First-principles data

With DFT (PBEsol), we obtain for TiPtNiAl (F-43m) an electronic DOS in a window of about ±0.2 eV centered on the Fermi energy of 0.847 states/eV per atom, a mean magnitude of the group velocity on the Fermi surface of 2.940 10⁵ m/s, a direction-averaged ω$_p$ of 3.832 eV and a bulk resistivity × MFP, directional mean of 10.43 10⁻¹⁶ Ω m². Calculations on Zr$_2$WGe$_2$Si$_4$ (C222) with DFT-LDA yield a ΔH$_f$ of -0.50 eV atom⁻¹. Calculations on marcasite iron disulfide (ε$_{biax}$ = -0.75% in the (001) plane) with r2SCAN meta-GGA yield a volume of 13.3 A^3/atom. In experiments on unstrained FeS2 (Pnnm), the volume is 13.61 Å³/atom (diffraction). With revTPSS, we obtain for In$_2$Ge$_2$ScGaTe$_6$ (C2) an electronic DOS in a window of about ±0.4 eV centered on the Fermi energy of 0.310 states/eV per atom. Calculations on ZrAgIn (F-43m) with HSEsol (remark: doubtful: the gap is so narrow that the bands may be crossed or inverted) yield a theoretical energy band gap of 0.14 eV. Calculations on Mn3Al2Sn (P-3m1) with DFT (PBEsol) yield a volume of 13.3 A^3/atom. Calculations on K2Rb2SSe (P4mm) with HSE06+BSE yield a median energy of optical excitations of 4.374 eV. With PET-MAD-S 1.6 (machine-learned potential), we obtain for Sn$_7$Se$_5$Te$_2$ (R-3m) a volume of 28.8 A^3/atom.